Simulation summary

[r²SCAN+rVV10, averaged at 300 K] SrPdCl6 in F-43m: mean hole effective mass mh* = 1.74 m_e
[r²SCAN+rVV10] LuS3 in Cmcm: formation enthalpy = -1.31 eV atom⁻¹
[r2SCAN] Rb4SnSi2Te6 in C2: ρ_calc = 4.19 g/cm³, formation energy ΔEcp relative to the most competing phases = 8 meV atom⁻¹, cohesive energy (E_coh) = 3.01 eV atom⁻¹
[HSE06] MgBe2As2 in P-3m1: calculated energy gap = 0.98 eV
[r2SCAN] indium borate in Pnnm: hole effective mass in the heaviest direction = 4.49 m_e, splitting between the top two valence bands at the VBM = 0.36 eV, smallest vertical gap to the next band up among states near the conduction band edge = 1.35 eV, smallest separation ΔE_min to the next band for near-edge hole states = 0.14 eV, energy separation between the CBM and the opposite-spin conduction band edge = 0.00 eV, magnitude of the exchange splitting of the valence band edge = 0.00 eV
[HSE06] GePS in Cmcm: calculated minimum vertical gap between the valence and conduction bands = 1.61 eV
[r²SCAN+rVV10] emplectite BiCuS2: volume per atom = 21.6 Å^3/atom; vs expt.: volume 21.81 Å³/atom (diffraction)
[r²SCAN+rVV10] Na6O2(O2) in C2/m: volume per atom = 14.0 Å^3/atom
[r²SCAN+rVV10] Mg5GeSb2 in R-3m: ρ_calc = 3.76 g/cm³, formation energy ΔEcp relative to the most competing phases = 4 meV atom⁻¹, cohesive energy (E_coh) = 2.78 eV atom⁻¹
[r²SCAN, of the electrons alone] LiAl(CN2)2 in Pnnm: birefringence δ = 0.548, refractive index = 1.867
[HSE06] Cs2MgBr4 in Pnma: calculated energy gap = 5.44 eV
[HSE06] La3CuSnS7 in P6_3: calculated energy gap = 2.87 eV
[r²SCAN+rVV10] MnCl3 in R3: volume per atom = 22.8 Å^3/atom
[r2SCAN] scheelite-type potassium perrhenate: net spin moment = 0.00 μB per atom
[r2SCAN] Pb5Hg2Pd4Se5 in P4/mmm: ρ_calc = 9.55 g/cm³, formation energy ΔEcp relative to the most competing phases = 108 meV atom⁻¹, cohesive energy (E_coh) = 3.15 eV atom⁻¹, N(EF) = 0.25 per eV per atom
[r2SCAN] LaPdIn4 in Cmcm: maximum zone-center phonon frequency without the nonanalytic correction = 194 cm^-1, min. optical phonon freq. = 44 cm^-1, La vibrational wavenumber (in phase with its own images) = 94 cm^-1
[phonons alone in r²SCAN, at 300 K] SrSnP in P4/nmm: r2SCAN electron mean free path at 300 K = 5.8 nm
[r2SCAN] chromium carbodiimide in R-3c: ρ_calc = 3.05 g/cm³, formation energy ΔEcp relative to the most competing phases = 50 meV atom⁻¹, cohesive energy (E_coh) = 5.59 eV atom⁻¹
[r²SCAN+rVV10] Li2VO2N in C2/m: net spin moment = 0.00 μB per atom
[r2SCAN] LiGa2Al2 in I4/mmm: room-temperature resistivity = 11.2 μΩ-cm
[PBEsol] LiMg2Pt2 in Immm: formation enthalpy = -0.65 eV atom⁻¹
[a learned potential, at 300 K with vibrations, on a structure that the potential relaxed and DFT didn't] Zr3Sn in Cmcm: MLIP atomic volume at 300 K with phonon contributions = 22.05 Å^3/atom; vs expt.: Zr3Sn (Pm-3n): volume 22.31 Å³/atom (diffraction)
[DD-r²SCANH with spin-orbit coupling] Al2HfO5 in P2/m: excess of the smallest direct bandgap over the fundamental bandgap at the DD-r2SCANH level = 0.01 eV
[r²SCAN+rVV10] copper ditelluride in C2/m: ρ_calc = 7.39 g/cm³, cohesive energy (E_coh) = 3.06 eV atom⁻¹, N(EF) = 0.445 per eV per atom